{"formula": "BaSrCaFeO6", "sg": "F-43m", "case": "Sc substituting for Ca, 1 in 4", "xc": "PBEsol+DMFT", "largest persistent d-electron local moment in the paramagnet [Bohr magnetons]": 2.698, "maximum short-time (τ = 0) d-shell moment [Bohr magnetons]": 3.007}
{"formula": "(111)-oriented Mg6Bi2N surface", "sg": "#225", "case": "film 10.4 angstroms in thickness", "xc": "r2SCAN meta-GGA", "γ_surf [J m-2]": 0.51}
{"formula": "KCNS", "case": "(010) film, about 13 Å thick, with Te for the outermost S", "xc": "DFT (PBEsol)", "CBM depth below vacuum [eV]": 2.02}
{"formula": "RbPb2Br5", "sg": "#140", "case": "neutral vacancy on the Rb sublattice, 32 atoms/cell", "xc": "PBEsol+D3(BJ)", "computed largest energy gap near the Fermi level [eV]": 2.857, "computed HOMO-LUMO gap [eV]": 0.000, "experiment": "undoped RbPb2Br5 (I4/mcm): optical gap = 3.42 eV (polarized optical absorption edge)"}
{"formula": "Sc2Rh4Pt2B", "sg": "#139", "case": "substitutional Cl impurity at the B site, substituted fraction x = 1/4", "xc": "r²SCAN+rVV10", "ΔE_sub [eV]": 4.67}
{"formula": "(010)-oriented AgGaSTe surface", "sg": "#9", "case": "film 8.4 angstroms in thickness", "xc": "HSE06 hybrid DFT", "computed electronic band gap [eV]": 2.25}
{"formula": "α-triniobium octabromide", "case": "2D form, thickness 1 layer", "xc": "r²SCAN+D3(BJ)", "remark": "doubtful", "workfunction [eV]": 4.50}
{"formula": "Sn3Ge11", "sg": "#160", "case": "neutral vacancy on the Ge sublattice (site 7 of 11), in the germanium-rich limit, using a cell of 42 atoms", "xc": "rev-vdW-DF2", "remark": "doubtful: it includes the strain energy of another functional's geometry", "formation energy E_f [eV]": 0.27}
{"formula": "(110)-oriented TiAgAl2 surface", "sg": "#99", "case": "film 6.3 angstroms in thickness", "xc": "r²SCAN+SOC", "remark": "doubtful: it includes the strain energy of another functional's geometry", "γ_surf [J m-2]": 1.33}
{"formula": "CuAl4", "sg": "I4/mmm", "xc": "LDA+U", "remark": "doubtful: the k-mesh, or the interpolation on it, may be too coarse", "DOS within ~0.4 eV of E_F [states/eV per atom]": 0.315}
{"formula": "(110)-oriented SnTe3 surface", "sg": "#123", "case": "film 9.4 angstroms in thickness", "xc": "MS-PBEl", "DOS within ~0.2 eV of E_F [states/eV per atom]": 0.408}
{"formula": "BaIr", "sg": "#194", "case": "neutral vacancy on the Ba sublattice, 32 atoms/cell", "xc": "HSE06 hybrid DFT", "remark": "doubtful", "DOS within ~0.4 eV of E_F [states/eV per atom]": 0.481}
{"formula": "TaMoSi", "sg": "#46", "xc": "HSE06 hybrid DFT", "computed electronic band gap [eV]": 0.00}
{"formula": "Nb4VSi3", "sg": "C2/c", "xc": "HSE06 hybrid DFT", "DOS within ~0.4 eV of E_F [states/eV per atom]": 0.427}
{"formula": "LaRuSn", "case": "(001) film, about 10 Å thick (on the ordered crystal's own axes), with Y for the outermost La", "xc": "SG4", "workfunction [eV]": 3.19}
{"formula": "WMo4S4Se6", "sg": "#8", "xc": "rVV10", "remark": "without LO-TO splitting", "top zone-centre optical mode [1/cm]": 401}
{"formula": "Mg2InN", "sg": "P63/mmc", "case": "(11-20) surface, 8.0 Å film", "xc": "MS-B86bl", "remark": "doubtful: it includes the strain energy of another functional's geometry", "γ_surf [J m-2]": 1.09}
{"formula": "ScHfAu4", "sg": "P4/mmm", "case": "(110) surface, 9.9 Å film", "xc": "HSE06 hybrid DFT", "remark": "doubtful: the k-mesh, or the interpolation on it, may be too coarse", "DOS within ~0.2 eV of E_F [states/eV per atom]": 0.470}
{"formula": "(010)-oriented GaAlS3 surface", "sg": "#62", "case": "film 7.1 angstroms in thickness", "xc": "HISS", "ionisation energy [eV]": 7.84}
{"formula": "Sn2Ge3", "sg": "#12", "case": "substitutional In impurity at the Ge site (site 2 of 3), substituted fraction x = 1/18", "xc": "HISS", "DOS within ~0.4 eV of E_F [states/eV per atom]": 0.126}
{"formula": "RuCo2Ni", "sg": "#187", "xc": "N12", "DOS within ~0.4 eV of E_F [states/eV per atom]": 1.403, "spin polarization P close to the Fermi level [%]": -29.45, "maximum atom-resolved spin moment [Bohr magnetons]": 1.324}
{"formula": "gallium(II) sulfide (GaS)", "sg": "#166", "case": "substitutional Ti impurity at the Ga site, 12.5% Ti-doped", "xc": "rVV10", "total spin moment per cell [Bohr magnetons]": 1, "maximum atom-resolved spin moment [Bohr magnetons]": 0.662}
{"formula": "Y2Pt3NiGe4", "sg": "#21", "case": "substitutional Gd impurity at the Y site, substituted fraction x = 1/6", "xc": "r2SCAN meta-GGA", "ΔE_sub [eV]": 0.08}
{"formula": "SrSnS2", "sg": "#26", "case": "substitutional P impurity at the S site (next to 4 Sn and 2 Sr), substituted fraction x = 1/16", "xc": "DFT (PBEsol)", "ΔE_sub [eV]": 1.68}